At the r²SCAN level, Hf2O7Sr3 (Ccce) shows a hole mass (along b) of 1.3 m_e, a hole mass (along c) of 4.1 m_e and a hole mass (along a) of 5.3 m_e.
At the HSE level, AuGaHf (F-43m) shows a computed least direct gap of 1.31 eV, a computed band gap with spin-orbit coupling of 0.71 eV and a computed least direct gap with spin-orbit coupling of 1.37 eV.
At the r²SCAN+rVV10 level, AlBr7Se (Pc) shows a mean Bader charge (Al) of 2.36 e, a mean Bader charge (Se) of 0.80 e and a mean Bader charge (Br) of -0.45 e.
According to r²SCAN+rVV10, P2Te4Zr5 (R-3m) has a states at the Fermi level per eV per atom of its element (Zr 4d) of 0.45, a states at the Fermi level per eV per atom of its element (P 3p) of 0.046, a states at the Fermi level per eV per atom of its element (Te 5s) of 0.007 and a states at the Fermi level per eV per atom of its element (Te 5p) of 0.11.
According to r²SCAN, Sc3MgRh4 (R-3m) has a permittivity at 633 nm (ε1) of -6.3 and a permittivity at 633 nm (ε2) of 12.
According to r²SCAN+rVV10, Ba4Bi5Sn2 (P2/m) has a mean Bader charge (Ba) of 1.25 e, a mean Bader charge (Sn) of -0.69 e and a mean Bader charge (Bi) of -0.72 e.
At the r²SCAN level, Al3GdO8Pb2 (Pn-3m) shows a volume of 15.2 Å³ per atom. Experimentally, it has a volume of 15.04 Å³/atom (diffraction).
At the r²SCAN+U level, Cu3O4Ti (P21/c) shows a distance to the next valence band of its spin of 0.00 eV.
According to r²SCAN+U, Ti2V2O7 (C2/m) has a mean spins with what they induce (V) of 2 μB.
At the r²SCAN+U level, Bi2MnScO6 (C2/c) shows a bulk modulus of 96 GPa.
At the r²SCAN level, CuRuSn4 (I4/mcm) shows a permittivity at 633 nm (ε1) of 18 and a permittivity at 633 nm (ε2) of 25.
At the r²SCAN level, LaOPRh (P4/nmm) shows a mean interband ε2 from 800 to 2500 nm of 5.5.
According to r²SCAN+U, CoLi4O4 (P-1) has a mean Bader basin volume (Li) of 3.1 Å³, a mean Bader basin volume (Co) of 8.9 Å³ and a mean Bader basin volume (O) of 16.6 Å³.
At the r²SCAN+rVV10 level, AlCdCsSb2 (Cmme) shows a field gradient Vzz (Al) of -0.79 ×10²¹ V/m², a field gradient's asymmetry (Al) of 0.40, a quadrupole coupling size (Al) of 2.79 MHz, a highest NQR line (Al) of 0.813 MHz, a field gradient Vzz (Sb) of 11.3 ×10²¹ V/m² and a field gradient's asymmetry (Sb) of 0.09.
According to r²SCAN shifted to the HSE06 gap, HfO(SO4) (Pnma) has a refractive index at 589 nm (along a) of 1.63, a refractive index at 589 nm (along b) of 1.70 and a refractive index at 589 nm (along c) of 1.66.
At the r²SCAN level, ZnTe2O5 (Pbcn) shows a computed least direct gap with spin-orbit coupling of 2.67 eV.
According to r²SCAN, 119Sn Mössbauer spectroscopy of CHfSnTi2 (P4/mmm) has an isomer shift against CaSnO3 or SnO2 (Sn) of 1.50 mm/s, a quadrupole splitting (Sn) of -0.46 mm/s, a field gradient Vzz (Sn) of 5.51 ×10²¹ V/m² and a field gradient's asymmetry (Sn) of 0.11.
At the r²SCAN+rVV10 level, AsCl2Hg2 (C2/m) shows a mean Bader basin volume (Hg) of 24.9 Å³, a mean Bader basin volume (As) of 22.2 Å³ and a mean Bader basin volume (Cl) of 27.4 Å³.
According to r²SCAN, NbRh4Zn3 (P4/mmm) has a resistivity times mean free path along worst axis of 23.6 ×10⁻¹⁶ Ω m².
At the r²SCAN level, Hf3Pd12Zn (P4/mmm) shows an interband ε2 (3 eV) of 20 and an interband ε2 (5 eV) of 7.5.
According to r²SCAN, IrRh8 (I4/mmm) has an elastic constant (C11) of 545 GPa, an elastic constant (C12) of 130 GPa, an elastic constant (C13) of 206 GPa, an elastic constant (C33) of 470 GPa, an elastic constant (C44) of 207 GPa and an elastic constant (C66) of 131 GPa.
At the r²SCAN+U level, FeNpO5Sr (C2/c) shows a computed band gap of 0.73 eV.
According to r²SCAN, Ga2MgY2 (P4/mbm) has a bulk modulus of 67 GPa.
According to r²SCAN+rVV10, Br4ClInK4 (I4/m) has a hole mass (in the ab plane) of 9.5 m_e and a hole mass (along c) of 0.46 m_e.